Within rigid-ion Morse (force field), titania [P3221] is found to have a mean atomic volume of 19.2 Å^3/atom. Measurements on TiO2 (P42/mnm) find a volume of 10.39 Å³/atom (diffraction).